(11-20)-oriented SnSi<sub>4</sub>C<sub>3</sub>Ge<sub>2</sub> surface in #160, 3.5 Å film; PBE; ionization potential 4.6 eV
ordered Sn<sub>0.5</sub>Si<sub>0.5</sub>SSe, nanosheet; LDA (remark: doubtful); ionization potential 6.1 eV
D022 NbAl<sub>3</sub> in #139, Zn atom occupying an Al lattice site (site 2 of 2), 1 in 27; PET-MAD-S 1.6 (machine-learned potential); ΔE<sub>sub</sub> 0.4 eV
CoAgSb<sub>2</sub> in #164; SevenNet-0 (machine-learned potential); volume 21 Å³ per atom
CrCl<sub>3</sub> in #153, neutral Cl monovacancy (site 2 of 3), 24-atom cell; rev-vdW-DF2; mean outward NN displacement Δr around the defect 0.083 angstrom; largest displacement magnitude among host-lattice atoms 0.172 angstrom
(010)-oriented BiSb<sub>3</sub>Se<sub>2</sub>Te<sub>4</sub> surface in #8, 4.2 Å film; PBE; mean nearest-neighbour distance 2.724 angstrom; slab thickness between the outermost nuclei 4.991 angstrom; minimum nearest-neighbour distance 2.574 angstrom
Ba<sub>2</sub>SrHf<sub>3</sub>O<sub>9</sub> in #65; r2SCAN; volume 14 Å³ per atom
ordered HgSe<sub>0.8</sub>Te<sub>0.2</sub> in #119; PBEsol+D3 (remark: without LO-TO splitting); highest optical phonon frequency at Γ 187 cm-1
(101)-oriented ThCr2Si2-type BaRh<sub>2</sub>As<sub>2</sub> surface in #139, 7.7 Å film; r2SCAN; WF 3.8 eV
VCoCu in Imm2, (010) surface, 14.0 Å film; PBE; WF 4.1 eV
ordered ZnSn<sub>0.5</sub>Ge<sub>0.5</sub>O<sub>3</sub> in #12; SevenNet-0+D3(BJ) (machine-learned potential); VRH shear modulus G 62.75 GPa; Young's modulus (Voigt–Reuss–Hill average) 160.0 GPa; maximum phonon frequency at Γ (simulation cell) 736.1 cm-1; ν<sub>H</sub> 0.275; longitudinal sound velocity v<sub>l</sub> (polycrystalline) 5.804 km/s; isotropic aggregate V<sub>S</sub> 3.232 km/s
ordered W<sub>0.5</sub>Mo<sub>0.5</sub>SSe in #187, neutral native Se interstitial, 24-atom cell; GFN1-xTB (tight binding); computed HOMO-LUMO energy gap ΔE<sub>HL</sub> 0.166 eV
(001)-oriented rock salt SnSe surface in #225, 9.0 Å film; LAK; ionization potential 4.0 eV; vs lab value: SnSe (orthorhombic (GeS-type, Pnma)): ionisation energy 4.92 eV ((100) face, XPS secondary cut-off)
monoclinic As<sub>2</sub>Se<sub>3</sub> in #14; PBE+D3(BJ); formation energy from the elements -0.1 eV/atom; vs lab value: formation enthalpy -85.9 kJ/mol, or -0.178 eV per atom (at 298 K, by fluorine combustion calorimetry)
Sc<sub>3</sub>InAl<sub>2</sub>Sb<sub>6</sub> in #99, neutral Al on the In site, 48-atom cell; PBEsol; density of states within about 0.4 eV of the Fermi energy 0.436 states/eV per atom
TiNbO4 in Imm2, N substituting for O (next to 2 Nb and 1 Ti), 6.25% N; r2SCAN (remark: doubtful); density of states within about 0.4 eV of the Fermi energy 0.409 states/eV per atom
(010)-oriented VPtNi surface in #44, 9.1 Å film; PBEsol (remark: doubtful: it includes the strain energy of another functional's geometry); surface formation energy 3.1 J m-2
(100)-oriented ordered In<sub>0.2</sub>Ga<sub>0.8</sub>P surface in #44, 4.0 Å film; PBE; mean nearest-neighbour distance 2.332 angstrom; slab thickness between the outermost nuclei 2.666 angstrom; minimum nearest-neighbour distance 2.307 angstrom
Sn<sub>2</sub>CGe in #115, Sb atom occupying a Sn lattice site, 1 in 16; PBE; density of states within about 0.4 eV of the Fermi energy 0.170 states/eV per atom
Na<sub>5</sub>Li<sub>3</sub>HfO<sub>6</sub> in #146; PBE (remark: doubtful); directionally averaged hole effective mass (harmonic mean) 5.581 m_0
(100)-oriented ordered Sr<sub>0.5</sub>Ca<sub>0.5</sub>TiO<sub>3</sub> surface in #121, 10.8 Å film; PBEsol; electron affinity (EA) 3.7 eV
K<sub>2</sub>Ag<sub>4</sub>S<sub>3</sub> in #12; PET-OMAD-S (machine-learned potential); volume 22 Å³ per atom; vs lab value: volume 22.82 Å³/atom (diffraction)
ordered Ta<sub>0.5</sub>Nb<sub>0.5</sub>WS<sub>4</sub> in #44; GFN1-xTB (tight binding); density of states within about 0.4 eV of the Fermi energy 0.450 states/eV per atom
diamond cubic Si in #227, neutral O interstitial defect, 32-atom cell, from the pure elements; PBE (remark: doubtful: it includes the strain energy of another functional's geometry); E<sub>f</sub> -2.1 eV
(11-20)-oriented ordered Mg<sub>0.5</sub>Zn<sub>0.5</sub>Se surface in #160, 12.4 Å film; PBE; mean nearest-neighbour distance 2.479 angstrom; slab thickness between the outermost nuclei 10.89 angstrom; minimum nearest-neighbour distance 2.403 angstrom
MoSe<sub>2</sub>, P atom occupying a Se lattice site in a sheet, 12.5% P; r2SCAN; highest spin magnetic moment among all atomic sites 0.232 Bohr magnetons
beta-Si3N4 in P63/m, neutral N interstitial, 28-atom cell, N-rich; PBE+D3(BJ) (remark: doubtful: it includes the strain energy of another functional's geometry); E<sub>f</sub> 4.8 eV
(11-20)-oriented NbSi<sub>3</sub>C<sub>4</sub> surface in #156, 6.3 Å film; PBEsol; mean nearest-neighbour distance 1.845 angstrom; slab thickness between the outermost nuclei 4.982 angstrom; minimum nearest-neighbour distance 1.770 angstrom
(11-20)-oriented ordered In<sub>0.5</sub>Ga<sub>0.5</sub>Sb<sub>0.5</sub>As<sub>0.5</sub> surface in #156, 8.5 Å film; LDA; ionization potential 5.1 eV
TiSnSe<sub>4</sub> in #31, nanosheet, 1 layer; MACE-MPA-0 (machine-learned potential) (remark: doubtful: it includes the strain energy of another functional's geometry); formation energy from the elements -0.7 eV/atom
ordered ZnSe<sub>0.5</sub>Te<sub>0.5</sub> in #156; PBE; cell length a 4.210 angstrom; c-axis lattice parameter 6.913 angstrom; density ρ 5.280 g cm⁻³; mean nearest-neighbour distance 2.535 angstrom; Se–neighbour distance averaged over the 4 closest atoms 2.531 angstrom
Mg<sub>4</sub>CdZnO<sub>6</sub> in #164, Al atom occupying a Zn lattice site, 1 in 4; PBEsol; computed largest E<sub>g</sub> near the Fermi energy 2.159 eV; computed HOMO-LUMO energy gap ΔE<sub>HL</sub> 0.000 eV